DFT results

Q: What does DFT-HSE06 give for Sr2CaZr3O9 (Pm)?
A: The theoretical minimum direct band gap is 5.470 eV.

Task: estimate the LAK result for AgYF4 (No. 123).
Answer: theoretical minimum direct band gap 3.073 eV

Task: estimate the GW (G0W0@PBE) result for MgAgAs-type HfNiSn.
Answer: theoretical minimum direct band gap 1.884 eV

Task: estimate the DD-RSH-CAM result for Na2SnCl4 (No. 65).
Answer: theoretical minimum direct band gap 5.257 eV

Q: What does r2SCAN+rVV10 give for ZnGaAlS4 (No. 82) (+1.2% isotropic strain within the (001) plane)?
A: The theoretical minimum direct band gap is 3.404 eV.

Q: What does DD-RSH-CAM give for C12H12S4 (No. 14) (external pressure of 4 GPa)?
A: The theoretical minimum direct band gap is 2.616 eV.

Task: estimate the DFT-HSE06 result for SrCa3S4 (No. 65).
Answer: theoretical minimum direct band gap 3.427 eV

Q: What does DD-r2SCANH give for AlGaS2Se (No. 36) ((010) in-plane biaxial strain of +1.6%, no out-of-plane cell relaxation)?
A: The theoretical minimum direct band gap is 3.732 eV.

Q: What does DFT-r2SCAN give for CsNaOsO4 (No. 82) (ε_[001] = +1%, uniaxial)?
A: The theoretical minimum direct band gap is 1.437 eV.

Task: estimate the DFT (LDA) result for Ge4STe3 (No. 160) (remark: doubtful: the gap is so narrow that the bands may be crossed or inverted).
Answer: theoretical minimum direct band gap 0.132 eV

Task: estimate the optPBE-vdW result for C10H6Se2 (No. 2) (+2% isotropic strain within the (001) plane).
Answer: theoretical minimum direct band gap 2.448 eV

Q: What does evGW0@r2SCAN give for MgZn2O3 (No. 156) (ε_[11-20] = +1.2%, uniaxial)?
A: The theoretical minimum direct band gap is 3.425 eV.
Experimentally, MgZn2O3 (alloy, P63mc) has a band gap of 3.99 eV (film, optical transmission).

Q: What does DFT-HSE06 give for KHgCl3 (No. 221) (remark: doubtful)?
A: The theoretical minimum direct band gap is 2.131 eV.

Task: estimate the HSEsol result for GaAl4BP6 (No. 156).
Answer: theoretical minimum direct band gap 1.694 eV and hole eff. mass (directional harmonic avg.) 0.365 m₀

Q: What does DFT-HSE06 give for Ba5As2OTe (No. 123)?
A: The theoretical minimum direct band gap is 1.133 eV, the Voigt–Reuss–Hill shear modulus is 21.27 GPa, the aggregate Young's modulus Y (VRH) is 53.38 GPa, the elastic stiffness c11 is 77.22 GPa, the elastic stiffness c12 is 18.93 GPa and the elastic stiffness c13 is 18.31 GPa.

Task: estimate the HISS result for BiCsSe2 (No. 166).
Answer: theoretical minimum direct band gap 2.297 eV

Task: estimate the DFT-HSE06 result for KAlO2 (No. 194).
Answer: theoretical minimum direct band gap 6.403 eV

Q: What does DFT-HSE06 give for SnGe5N8 (No. 216) (with the lattice vectors of SnSi5N8)?
A: The theoretical minimum direct band gap is 4.303 eV, the hole eff. mass (directional harmonic avg.) is 0.839 m₀, the Voigt–Reuss–Hill shear modulus is 176.1 GPa, the aggregate Young's modulus Y (VRH) is 466.7 GPa, the elastic stiffness c11 is 581.5 GPa and the elastic stiffness c12 is 374.8 GPa.

Q: What does r2SCANh give for Ba3AlO4F (No. 140)?
A: The theoretical minimum direct band gap is 5.317 eV.

Task: estimate the DFT-HSE06 result for BaSr2Mg3O6 (No. 5).
Answer: theoretical minimum direct band gap 4.803 eV and hole eff. mass (directional harmonic avg.) 2.760 m₀

Q: What does DFT (LDA) give for BaSrCl4 (No. 123) (+2.4% isotropic strain within the (110) plane)?
A: The theoretical minimum direct band gap is 4.717 eV.

Task: estimate the DFT-HSE06 result for Pb4S3Te (No. 12).
Answer: theoretical minimum direct band gap 1.004 eV

Task: estimate the TASK result for C5H5ClIAs (P21/m).
Answer: theoretical minimum direct band gap 3.162 eV

Q: What does evGW0@r2SCAN give for C10H6O6 (C2/c)?
A: The theoretical minimum direct band gap is 5.100 eV.